Calculated properties

Within PBE+D3(BJ), orthorhombic B2 N1 P1 in Amm2 (under uniaxial strain of -3% in the [100] direction) is found to have a G_Hill of 76.31 GPa, a polycrystalline Young's modulus (Hill) of 198.8 GPa, an E_strain of 14.18 meV per atom, a uniaxial tensile stress (negative in compression) of -14.63 GPa and a VRH Poisson's ratio of 0.303.
rutile-type ZnF2 (under biaxial strain of +3% in the (001) plane) was studied in PET-OMAD-S (machine-learned potential), where its volume per atom equals 12.0 Å3/atom. Experiment gives unstrained ZnF2 (P42/mnm) a volume of 11.56 Å³/atom (diffraction).
Within GW (G0W0 from PBEsol), trigonal lithium zirconium nitride Li2ZrN2 in P-3m1 (under biaxial strain of -0.8% in the (0001) plane) is found to have a calculated direct band gap of 3.273 eV.
akimotoite (MgSiO3) in R-3 (at 6 GPa) was studied in PET-OMAD-S (machine-learned potential), where its volume per atom equals 8.6 Å3/atom. In experiments on MgSiO3 (R-3) at ambient pressure, the volume is 8.75 Å³/atom (diffraction).
Within PBE, cubic ordered AlSb0.75P0.25 in P-43m is found to have a calculated energy gap of 0.78 eV.
tetragonal indium gallium aluminum nitride InGaAl2N4 in I-4 was studied in PBEsol, where its electron effective mass m* equals 0.21 m₀.
Within SevenNet-l3i5 (machine-learned potential), cubic hafnium platinum silicide HfPtSi in F-43m is found to have a G_Hill of 34.38 GPa, a polycrystalline Young's modulus (Hill) of 95.73 GPa, a second-order elastic constant C11 of 187.0 GPa, a second-order elastic constant C12 of 128.6 GPa, a second-order elastic constant C44 of 38.33 GPa and a VRH Poisson's ratio of 0.392.
hcp Re (under 2 GPa pressure) was studied in LAK, where its volume per atom equals 14.9 Å3/atom. When Re (P63/mmc) at ambient pressure is measured, the volume is 14.71 Å³/atom (diffraction).